Cu5PS4Cl2 (No. 38) was studied in GGA-PBEsol, where its average volume per atom equals 17 Å3/atom.

CdNiO2 (No. 47) was studied in HSE06 hybrid DFT, where its average volume per atom equals 11 Å3/atom.

Within GGA-PBEsol, ScCoGa5 (P4/mmm) is found to have an average volume per atom of 16 Å3/atom.

Within SG4, BeHg4Se3S2 (No. 44) (pressure: 4 GPa) is found to have an average volume per atom of 23 Å3/atom.

Sn5SSe5Te4 (No. 156) ((0001) in-plane biaxial strain of +2%) was studied in r2SCAN+D3(BJ), where its average volume per atom equals 29 Å3/atom.

Within r2SCAN+rVV10, Mn2IrRh2PtAl2 (P-4m2) (P-4m2 order with 67% unlike pairs) is found to have an average volume per atom of 14 Å3/atom.

Within SevenNet-l3i5 (machine-learned potential), Sc5PSe4 (I4/m) (at 4 GPa) is found to have an average volume per atom of 19 Å3/atom.

W6NiGa (No. 200) was studied in DFT-LDA, where its average volume per atom equals 14 Å3/atom.

Ag2LiSbTe4 (I-42m) was studied in HSEsol, where its average volume per atom equals 32 Å3/atom.

Experimentally, Li2ZnSi (P-3m1) has a volume of 16.06 Å³/atom (diffraction). Within WC, Li2ZnSi (No. 216) is found to have an average volume per atom of 14 Å3/atom.

Within PET-OMat-S (machine-learned potential), VSi (Fm-3m) is found to have an average volume per atom of 15 Å3/atom.

Mg2Hg2Se3S (No. 6) was studied in r2SCAN meta-GGA, where its average volume per atom equals 27 Å3/atom.

Within rev-vdW-DF2, InGa5Te3Se3 (No. 8) ((001) in-plane biaxial strain of -0.5%) is found to have an average volume per atom of 28 Å3/atom.

Fe6InSb (No. 123) ((001) in-plane biaxial strain of +2.4%) was studied in r2SCAN meta-GGA, where its average volume per atom equals 14 Å3/atom.

Within BEEF-vdW, InSb5Te9 (No. 156) is found to have an average volume per atom of 35 Å3/atom.

Within HSE06 hybrid DFT, LaAlS3 (No. 167) (uniaxial [1-100] strain of -1.5%) is found to have an average volume per atom of 20 Å3/atom.